Formula & Space group & System & Method & Remark & Result & observed \\
\hline
SnSi$_{3}$O$_{8}$ & P2/m & - & PW91 & - & m$_{e}$* 0.40 m_0 & - \\
Hf$_{3}$TiO$_{8}$ & Cmmm & - & DFT-r2SCAN & - & mass density 9.557 g/cm3; average nearest-neighbor distance ⟨d$_{NN}$⟩ 2.133 Å; lattice constant a 7.031 Å; unit cell dimension b 9.962 Å; c 3.529 Å; average Ti-site bond length (8 nearest neighbors) 2.124 Å & - \\
Mn3Co6Ga2Si & I4/mmm & +1% biaxial strain in the (001) plane, other dimensions held & DFT-PBEsol & - & average nearest-neighbor distance ⟨d$_{NN}$⟩ 2.428 Å; shortest center-to-vertex distance in the Ga coordination polyhedron 2.453 Å; d$_{max}$ from Ga to its first coordination shell 2.474 Å & - \\
Pb$_{7}$S$_{2}$Se$_{5}$ & C2/m & - & DFT-PBEsol & - & mass density 8.234 g/cm3; average nearest-neighbor distance ⟨d$_{NN}$⟩ 2.991 Å; lattice constant a 18.61 Å; unit cell dimension b 4.271 Å; c 10.45 Å; interaxial angle β in the conventional cell 112.0 deg & - \\
KFeTe2 & C2/c & +3% biaxial strain in the (010) plane, other dimensions held & DFT-HSE06 & - & calculated energy band gap 1.42 eV & - \\
Fe$_{2}$CoPd & Pmmm & - & DFT-PBE & - & density of electronic states g(E) within roughly 0.2 eV on either side of the Fermi level 1.068 states/eV per atom; Fermi velocity averaged over the Fermi surface 2.825 10⁵ m/s; spin polarization P close to the Fermi level -72.25 %; maximum site-projected spin moment 2.837 μ_B & - \\
TiPdGe$_{2}$ & Pmn2$_{1}$ & [001], [100] shear strain component = +2.25% & DFT-PBE & - & density of electronic states g(E) within roughly 0.2 eV on either side of the Fermi level 0.346 states/eV per atom & - \\
Mg3CdHgSSe4 & Pm & +2.4% biaxial strain in the (001) plane & DFT-PBEsol & - & lattice constant a 7.466 Å; unit cell dimension b 4.328 Å; c 16.92 Å; mass density 4.504 g/cm3; average nearest-neighbor distance ⟨d$_{NN}$⟩ 2.566 Å; shortest center-to-vertex distance in the Cd coordination polyhedron 2.608 Å & - \\
Cd$_{4}$Zn$_{2}$S$_{3}$Se$_{3}$ & P3m1 & - & DFT-PBEsol & - & E$_{form}$ -0.61 eV/atom & - \\
RuIr$_{2}$TaO$_{8}$ & Cmm2 & - & DFT-PBEsol & - & magnetic moment 0.02 μ_B/atom & - \\
GeSi$_{4}$ & R3m & (10-10) biaxial strain, ε = +2% & GFN1-xTB (tight binding) & - & calculated energy band gap 0.28 eV & Si0.8Ge0.2 (alloy, amorphous): optical gap = 1.62 eV (film, hydrogenated (a-Si1-xGex:H), glow discharge) \\
Li$_{2}$MgMn$_{3}$O$_{8}$ & R-3m & - & DFT (LDA) & - & maximum site-projected spin moment 2.615 μ_B & Li2MgMn3O8 (cation-ordered cubic spinel, P4332): ordered moment = 3 μB (powder, for Mn, 1.8 K, SQUID magnetisation isotherm up to 7 T) \\
BeBr$_{2}$ & Ibam & - & PET-OMAD-S+D3(BJ) (machine-learned potential) & without LO-TO splitting & maximum zone-center phonon frequency (no LO-TO splitting) 604 cm^-1 & highest zone-centre phonon = 585 cm⁻¹ (powder, Raman spectroscopy) \\
Sc$_{2}$AlN$_{3}$ & I4/mmm & - & DFT-PBEsol & doubtful: the gap is so narrow that the bands may be crossed or inverted & calculated energy band gap 0.14 eV & - \\
YNbCoAu & Amm2 & uniaxial strain ε = +1.5% along [001] & DFT (LDA) & - & density of electronic states g(E) within roughly 0.2 eV on either side of the Fermi level 0.537 states/eV per atom; Fermi velocity averaged over the Fermi surface 3.432 10⁵ m/s & - \\
In2V2O3S3 & C2 & no spin & PBE+U & doubtful: it includes the strain energy of another functional's geometry & energy difference E − E$_{FM}$ (reference initialized as FM) 1274 meV per V atom & - \\
BaSrTi$_{2}$O$_{6}$ & P4mm & - & rigid-ion Morse (force field) & doubtful & volume per atom 12.4 Å³/atom & - \\
Li$_{8}$HfO$_{6}$ & R-3 & (11-20) biaxial strain, ε = +2.4% & PET-OMAD-S+D3(BJ) (machine-learned potential) & - & total energy per atom referenced to zero strain 6.154 meV/atom; mean in-plane stress (negative in compression) 4.748 GPa & - \\
Pb$_{2}$TiZrO$_{6}$ & Pmm2 & - & optB88-vdW & doubtful & m$_{e}$* 1.00 m_0 & - \\
CuRuPCl & Pmm2 & - & PBE+D3(BJ) & - & E$_{form}$ 0.10 eV/atom & - \\
face-centered cubic Cd & - & - & DFT-PBE & - & mass density 8.258 g/cm3 & Cd (distorted hexagonal, P63/mmc): density = 8.65 g/cm³ \\
γ-MoC & P-6m2 & - & DFT-r2SCAN & - & density of electronic states g(E) within roughly 0.2 eV on either side of the Fermi level 0.197 states/eV per atom; Fermi velocity averaged over the Fermi surface 5.799 10⁵ m/s & - \\
Ga$_{3}$BSb$_{4}$ & P3m1 & - & DFT (LDA) & doubtful & density of electronic states g(E) within roughly 0.2 eV on either side of the Fermi level 0.058 states/eV per atom & - \\
NaLaSn$_{2}$O$_{6}$ & I-42m & - & DFT-PBEsol & doubtful & orientationally averaged effective hole mass (harmonic average) 1.528 m_0 & - \\
moissanite-6H (SiC) & - & (0001) biaxial strain, ε = -1% & GFN1-xTB (tight binding) & - & m$_{e}$* 0.61 m_0 & unstrained SiC (6H, P63mc): electron mass = 0.69 m_e \\
K$_{2}$MnAlF$_{7}$ & Imma & - & PBE+U & - & maximum site-projected spin moment 4.680 μ_B & - \\
Lu$_{4}$CoSn$_{8}$ & Pmm2 & - & DFT-PBE & - & maximum site-projected spin moment 0.000 μ_B & - \\
HfTiSi$_{4}$ & Amm2 & uniaxial strain ε = -1% along [001] & PET-MAD-S 1.6 (machine-learned potential) & - & total energy per atom referenced to zero strain 0.811 meV/atom; σ$_{uniaxial}$ (tensile > 0) -1.745 GPa & - \\
In$_{5}$AlN$_{4}$As$_{2}$ & Cm & - & DFT-PBEsol & - & K$_{0}$ 96 GPa & - \\
Mg$_{2}$Si & Fm-3m & - & BLYP+D3(BJ) & - & Voigt-Reuss-Hill Poisson ratio ν$_{VRH}$ 0.173; longitudinal acoustic velocity (polycrystalline average) 8.095 km s⁻¹; v$_{t}$ (polycrystal) 5.089 km s⁻¹; Debye temperature from elastic wave velocities 611.4 K & Poisson's ratio = 0.18, Debye temperature = 578 K (from elastic constants, from measured elastic constants) \\
Co3Ni4Cu & P2/m & - & SevenNet-0 (machine-learned potential) & - & K$_{0}$ 188 GPa & - \\
Au2SiPSb & Amm2 & - & DFT-r2SCAN & doubtful: it includes the strain energy of another functional's geometry & E$_{form}$ 0.24 eV/atom & - \\